GGA-PBEsol predicts that a neutral Hf vacancy (site 2 of 2) in Hf4Zr3N7 in C2/m (42-atom cell) has a density of electronic states g(E) within roughly 0.4 eV on either side of the Fermi level of 0.282 states/eV per atom.
HSE06 predicts that a niobium-on-titanium substitution in MgTiPd in P4/nmm (1 in 8) has a substitution energy E$_{sub}$ of 0.28 eV.
HISS predicts that a lead-on-bismuth substitution in Rh$_3$GeBi$_2$ in Cm (1 in 12) has a density of electronic states g(E) within roughly 0.4 eV on either side of the Fermi level of 0.377 states/eV per atom.
r²SCAN gives a silver-on-indium substitution in CuAu-type CuInS$_2$ (1 in 8) a unit-cell edge length a of 3.922 Å, a unit-cell edge length c of 5.491 Å, an average nearest-neighbor distance at the 4-coordinate dopant site of 2.498 Å and a relative change in volume per atom of -0.503 %.
r²SCAN predicts that neutral hydrogen at an interstitial site in MgPt$_2$Zn$_2$Ga$_2$ in R-3m (28-atom cell) has a maximum atomic displacement in the host lattice of 0.448 Å.
r²SCAN gives a molybdenum-on-tungsten substitution in WAl$_5$ in C2/c (1 in 6) a substitution energy E$_{sub}$ of -0.55 eV.
OFR2 predicts that a neutral vacant ruthenium site in La$_2$Ru$_2$Al in Immm (35-atom cell) has a density of electronic states g(E) within roughly 0.4 eV on either side of the Fermi level of 0.726 states/eV per atom.
SevenNet-l3i5 (machine-learned potential) predicts that a neutral zinc antisite on the gold site (8-fold site) in SrAu$_4$Zn$_6$ in P-6m2 (33-atom cell, from the pure elements) has a formation enthalpy of 0.49 eV.
r²SCAN gives MnPt$_2$Cu$_5$ in Pbam a density of electronic states g(E) within roughly 0.4 eV on either side of the Fermi level of 0.296 states/eV per atom and a largest local magnetic moment (spin contribution) of 4.074 μ_B.
r²SCAN predicts that a neutral Pt vacancy (site 1 of 4) in MnPt9Sn2 in P4/mmm (24-atom cell) has an average outward breathing displacement of the defect's nearest neighbours of -0.032 Å and a maximum atomic displacement in the host lattice of 0.049 Å.
LDA predicts that the (110) facet of CaScZnGa in F-43m (4.9 Å film) has a workfunction of 2.23 eV.
r2SCAN+SOC gives a neutral La vacancy (site 2 of 5) in La14AlSn in P4/mmm (32-atom cell) a density of electronic states g(E) within roughly 0.4 eV on either side of the Fermi level of 1.340 states/eV per atom.
PET-OMat-S (machine-learned potential) predicts that Mn$_2$Fe$_2$PdNi$_3$ in P4/mmm has an elastic constant C$_{44}$ of 99.81 GPa, an isotropic Poisson ratio (VRH) of 0.313, a polycrystalline longitudinal elastic wave velocity v$_l$ of 5.264 km/s, a shear sound speed (polycrystalline) of 2.746 km/s and an elastic-constant Debye temperature T$_D$ of 395.3 K.
r²SCAN gives ordered Ru$_5$Si$_{0.5}$Ge$_{0.5}$ in C2/m an average bond length from Ge to its 12 closest atoms of 2.717 Å and an average bond length from Si to its 12 closest atoms of 2.704 Å.
r²SCAN gives Ag$_2$SbTe$_2$Se in Cmc2$_1$ an E$_f$ of -0.06 eV/atom.
r²SCAN predicts that the (001) facet of CsYbI$_3$ in Pnma (8.3 Å film) has an electron affinity (EA) of 1.90 eV.
PBEsol+D3 gives the (100) surface of InGa2As2Sb in Imm2 (8.4 Å film) a valence band maximum below the vacuum level of 4.67 eV.
GGA-PBEsol predicts that a cadmium-on-silver substitution in AgAuS$_2$ in P-1 (1 in 9) has a density of electronic states g(E) within roughly 0.4 eV on either side of the Fermi level of 0.203 states/eV per atom.
HSE06 predicts that AgAl$_3$AsPTe$_2$ in I2$_1$2$_1$2$_1$ has an effective mass of electrons of 0.38 m0.
BEEF-vdW gives Zr$_2$Ti$_2$Nb$_2$Ni$_9$ in P1 a density of electronic states g(E) within roughly 0.4 eV on either side of the Fermi level of 0.929 states/eV per atom.
r²SCAN predicts that the (110) facet of CaAuBi in F-43m (9.7 Å film) has a density of electronic states g(E) within roughly 0.2 eV on either side of the Fermi level of 0.105 states/eV per atom.
As measured, undoped Gd2Sn2O7 (Fd-3m) has a band gap of 4.9 eV (experimental value quoted from Pei et al.). HSE06 gives a phosphorus-on-oxygen substitution (next to 4 Gd) in Gd$_2$Sn$_2$O$_7$ in Fd-3m (1 in 28) (remark: doubtful: the k-mesh, or the interpolation on it, may be too coarse) a calculated largest energy gap near the Fermi level of 1.955 eV.
r²SCAN gives a neutral vacant cobalt site (site 3 of 4) in Ta$_2$NbMoCo$_8$ in P3m1 (36-atom cell) (remark: doubtful: two programs disagree under PBEsol) a total spin moment m$_s$ of the cell of 41.59 μ_B.
r²SCAN gives Hf$_6$HgPb$_2$ in P-62m a V/N of 22.4 Å³ per atom.